First-principles data

1. Li₅Pt in P6̄2m: GGA-PBEsol compression modulus 33 GPa
2. Ga2Te2BrI in Cm: HSE06+D3 theoretical density 4.652 g/cm^3, mean nearest-neighbor separation 2.492 angstrom, unit cell dimension a 15.60 angstrom, b lattice parameter 4.132 angstrom, unit-cell edge length c 7.321 angstrom, ∠(a, c) of the conventional cell 114.5 degrees
3. AgTlSe in Pnma: r²SCAN minimum optical phonon frequency ω_min at the Γ point (imaginary modes negative) 22.51 cm⁻¹
4. HgZn₅Te₆ in P3m1: PET-MAD-S 1.6+D3(BJ) (machine-learned potential) (remark: without LO-TO splitting) maximum zone-center phonon frequency (no LO-TO splitting) 206 cm⁻¹
5. Ba₈SiGe₃O₁₆ in Pm: GGA-PBEsol (remark: doubtful) hole conductivity effective mass (directional harmonic mean) 2.966 m_e
6. Al₄NAs₂Sb in I4̄: r²SCAN (remark: without LO-TO splitting) maximum zone-center phonon frequency (no LO-TO splitting) 559 cm⁻¹
7. RhPt₂Zn in Cmmm, -1.5% biaxial strain in the (001) plane: r²SCAN (remark: doubtful) strain energy 9.186 meV atom⁻¹
8. ordered W₀.₅Mo₀.₅Rh in P4/mmm: LDA formation energy -0.20 eV/atom
9. Pd₂Cu₂Zn in I4/mmm: GGA-PBEsol (remark: without LO-TO splitting) maximum zone-center phonon frequency (no LO-TO splitting) 230 cm⁻¹
10. HgCd₂S₂Se in Imm2: LDA compression modulus 65 GPa
11. Pd2Si in Immm: PET-OMat-S (machine-learned potential) (remark: without LO-TO splitting) maximum zone-center phonon frequency (no LO-TO splitting) 308 cm⁻¹
12. TiCu₂Ag in P4mm: MS2 electronic density of states near the Fermi level (within about 0.2 eV) 0.783 states/eV per atom, average Fermi velocity 3.721 10⁵ m/s
13. Li₄Sr₃SnGeN₆ in Cm: BEEF-vdW (remark: doubtful) hole conductivity effective mass (directional harmonic mean) 1.175 m_e
14. Mg3CuO4 in Pm-3m: LDA mean atomic volume 8.9 Å3/atom
15. SmSb2O4Br in P4/mmm: HISS magnetic moment 0.62 Bohr magnetons per atom
16. Mg₂CdZnSe₂S₂ in Amm2: GGA-PBEsol formation energy -0.97 eV/atom
17. dolomite-type SrMgC₂O₆: HSE06+BSE binding energy of the lowest zero-momentum exciton 3.486 eV, energy of the lowest optically active exciton 6.303 eV, refractive index n at 589 nm with electron-hole interaction 1.676
18. BaCaGa₄O₈ in Imm2, at 10 GPa: r²SCAN theoretical E_gap 4.05 eV
19. Lu₄N₂TeSSe in Cm: PET-MAD-S 1.6 (machine-learned potential) mean atomic volume 21.6 Å3/atom
20. K₂C₄N₄IBr in C2/m: GGA-PBEsol elastic-constant Debye temperature TD 138.7 K
21. ordered W₀.₂₅Mo₀.₇₅N in Pmm2: GGA-PBEsol mean atomic volume 9.9 Å3/atom
22. CdZnSSe in Pm: PET-OMAD-S (machine-learned potential) formation energy -0.65 eV/atom
23. hexagonal-diamond germanium in P6₃/mmc, -1.2% biaxial strain in the (11-20) plane: r²SCAN strain energy 3.650 meV atom⁻¹, average in-plane stress (tensile positive) -2.146 GPa
24. Li₂CrInO₄ in C2/m: PBEsol+SOC hole conductivity effective mass (directional harmonic mean) 3.163 m_e, largest local magnetic moment (spin contribution) 2.716 μB, magnitude of the largest atomic orbital magnetic moment 0.029 μB
25. RbCsIn₂Se₄ in P6̄m2, on the lattice of RbCsSc2Se4: GGA-PBEsol static dielectric constant κ 13.2
26. Zr₃AlC in Pm3̄m, on the lattice of Ti3AlC: r²SCAN mean nearest-neighbor separation 2.258 angstrom, average Zr-site bond length (2 nearest neighbors) 2.085 angstrom
27. ZrVBr6 in P-31m, at 3 GPa: PBEsol+SOC magnetic moment 0.00 Bohr magnetons per atom
28. Ti2MoC2Si in P63mc: r²SCAN electronic density of states near the Fermi level (within about 0.4 eV) 0.345 states/eV per atom
29. Ta2W2CN3 in Pm: LDA (VWN) electronic density of states near the Fermi level (within about 0.2 eV) 0.252 states/eV per atom
30. Ge6SSe3Te2 in Pmm2: GGA-PBEsol theoretical E_gap 0.00 eV
31. half-Heusler LuNiSb in F-43m, at 2 GPa: PET-OMAD-S (machine-learned potential) polycrystalline longitudinal sound velocity 4.196 km/s, polycrystalline transverse sound velocity 2.358 km/s, elastic-constant Debye temperature TD 290.1 K; vs measured: LuNiSb (F-43m) at ambient pressure: longitudinal speed of sound 4.5 km/s (polycrystal, 295 K, ultrasonic pulse measurement), transverse speed of sound 2.585 km/s (polycrystal, 295 K, ultrasonic pulse measurement)
32. ScIn3O6 in Pmn21: r2SCAN+D3(BJ)-ATM (remark: doubtful: it includes the strain energy of another functional's geometry) mixing enthalpy with respect to Pnma Sc₂O₃ and Pnma In₂O₃ 1.107 meV atom⁻¹